Calculations on Fe3Ni2 [P4/mmm] with PBEsol yield a density of states within about 0.2 eV of the Fermi energy of 0.696 states/eV per atom, a spin polarisation in the vicinity of the Fermi level of -13.68 % and a maximum local spin moment of 2.478 μB. In the lab, Fe0.6Ni0.4 (alloy, Fm-3m) shows an ordered moment of 2.44 μB (polycrystal, for Fe, 298 K, disordered, neutron scattering).
Calculations on WC-type tantalum carbide with PBE yield a density of states within about 0.2 eV of the Fermi energy of 0.808 states/eV per atom and a mean magnitude of the group velocity on the Fermi surface of 3.744 10⁵ m/s.
With PBE, we obtain for KIn2CP [P4mm] (-2.25% biaxial strain in the (110) plane, other dimensions held) (remark: doubtful) a density of states within about 0.2 eV of the Fermi energy of 0.134 states/eV per atom.
Calculations on VNbSiN [R3m] (at a pressure of 1.5 GPa) with WC yield a density of states within about 0.2 eV of the Fermi energy of 0.947 states/eV per atom and a mean magnitude of the group velocity on the Fermi surface of 2.981 10⁵ m/s.
Calculations on LaGe3 [Pm-3m] with r2SCAN yield a density of states within about 0.2 eV of the Fermi energy of 0.563 states/eV per atom, a modulus of rigidity (Hill average) of 41.14 GPa, a VRH Young's modulus of 103.7 GPa, a stiffness matrix element C11 of 116.7 GPa, a stiffness matrix element C12 of 50.14 GPa and a stiffness matrix element C44 of 47.39 GPa.
Calculations on SnPb5Si2 [P3m1] (at a pressure of 6 GPa) with LDA+SOC yield a density of states within about 0.2 eV of the Fermi energy of 0.234 states/eV per atom.
Calculations on L10 iron platinum [P4/mmm] (biaxially strained by +1.6% in the (001) plane) with PBE yield a density of states within about 0.2 eV of the Fermi energy of 0.714 states/eV per atom, a mean magnitude of the group velocity on the Fermi surface of 4.561 10⁵ m/s, a spin polarisation in the vicinity of the Fermi level of -47.63 %, a maximum local spin moment of 2.989 μB and a mean in-plane stress (negative in compression) of 4.085 GPa. In experiments on FePt (P4/mmm), the ordered moment is 2.8 μB (for Fe, by neutron diffraction, on a bulk sample).
With PBE, we obtain for CoAl3 [Pm-3m] (-3% axial strain in the [111] direction) a density of states within about 0.2 eV of the Fermi energy of 0.369 states/eV per atom, a ΔE vs. the undeformed cell of 7.632 meV per atom and a uniaxial stress σ (positive in tension) of -6.100 GPa.
With rev-vdW-DF2, we obtain for WReSTe3 [P3m1] a density of states within about 0.2 eV of the Fermi energy of 0.579 states/eV per atom.
Calculations on Sr2ZrNbO6 [I4/m] (-2.4% biaxial strain in the (100) plane) with PBEsol yield a density of states within about 0.2 eV of the Fermi energy of 0.232 states/eV per atom.
With r2SCAN, we obtain for Ni3Pd3InSn [Pmm2] a density of states within about 0.2 eV of the Fermi energy of 0.662 states/eV per atom, a spin polarisation in the vicinity of the Fermi level of -38.97 % and a maximum local spin moment of 0.999 μB.
Calculations on L12 FePd3 (biaxially strained by +2.4% in the (110) plane) with r2SCAN yield a density of states within about 0.2 eV of the Fermi energy of 0.614 states/eV per atom, a mean magnitude of the group velocity on the Fermi surface of 3.871 10⁵ m/s, a spin polarisation in the vicinity of the Fermi level of -47.87 % and a maximum local spin moment of 3.504 μB. When unstrained FePd3 (Cu3Au type, Pm-3m) is measured, the ordered moment is 2.86 μB (for Fe).
With r2SCAN, we obtain for CsCl-type iron monoaluminide (at a pressure of 7.5 GPa) a density of states within about 0.2 eV of the Fermi energy of 0.964 states/eV per atom, a mean magnitude of the group velocity on the Fermi surface of 3.435 10⁵ m/s, a spin polarisation in the vicinity of the Fermi level of -81.01 % and a maximum local spin moment of 0.793 μB. Measurements on FeAl (Pm-3m) at ambient pressure find an ordered moment of 0 μB (for Fe).
Calculations on PtAgCu4 [Cm] with SCAN yield a density of states within about 0.2 eV of the Fermi energy of 0.307 states/eV per atom.
Calculations on B2 AgY with PBEsol yield a density of states within about 0.2 eV of the Fermi energy of 0.650 states/eV per atom and a mean magnitude of the group velocity on the Fermi surface of 5.443 10⁵ m/s.
With SCAN, we obtain for TiVGeSi3 [C2] a density of states within about 0.2 eV of the Fermi energy of 0.333 states/eV per atom.